## PbSn4S5 (No. 79), neutral V_S defect (next to 1 Pb and 5 Sn), 30-atom cell, chemical potentials of the pure elements
r2SCAN results
remark: doubtful: the cells may differ in a second way, such as a distortion that only some of them made, so their differences needn't come from the stated change
energy of formation: 1.8 eV

## Cr4AuGaC2 (P-6m2), (11-20) surface, 5.7 Å film
r2SCAN results
remark: doubtful
WF: 4.3 eV

## Cu3Au-type VIr3, Ru_Ir defect, 1 out of 24
HSE06 results
electronic density of states near the Fermi level (within about 0.4 eV): 0.359 states/eV per atom

## V6PtNi (No. 200)
SCAN+rVV10 results
electronic density of states near the Fermi level (within about 0.4 eV): 1.149 states/eV per atom

## AuCu4In (F-43m), Mg substituting for In, 1 in 4
WC results
remark: doubtful: it includes the strain energy of another functional's geometry
ΔE_sub: -0.7 eV

## SrAuO2 (No. 166)
r2SCAN results
crystallographic density Dx: 6.609 g/cm3
average nearest-neighbor distance ⟨dNN⟩: 2.061 Å
mean separation ⟨d⟩ between strontium and its 6 closest neighbors: 2.507 Å

## RbKSe5 (Cm), (010) surface, 16.8 Å film
LDA results
remark: doubtful: the cells may differ in a second way, such as a distortion that only some of them made, so their differences needn't come from the stated change
CBM depth below vacuum: 3.6 eV

## ThPbBr6 (No. 163)
PBEsol results
mean clamped-ion dielectric constant: 4.431
zero-frequency electronic refractive index (directional average): 2.105
optical birefringence (extraordinary minus ordinary): 0.046

## SnGe3 (No. 2), P_Sn defect (next to 2 Ge and 2 Sn), 1 out of 8
HSE06 results
remark: doubtful: it includes the strain energy of another functional's geometry
ΔE_sub: 0.2 eV

## Sr2CdTeO6(010) surface (No. 12), 8.6 Å slab
r2SCAN+D4 results
calculated band gap Eg: 1.9 eV
measured: bulk Sr2CdTeO6 (P21/c): band gap = 3.8 eV (powder, diffuse reflectance)

## ScHf2Al9 (No. 123)
r2SCAN+SOC results
electronic density of states near the Fermi level (within about 0.4 eV): 0.353 states/eV per atom

## AgCu(100) surface (No. 129), 4.3 Å slab
HSE06 results
calculated band gap Eg: 0.0 eV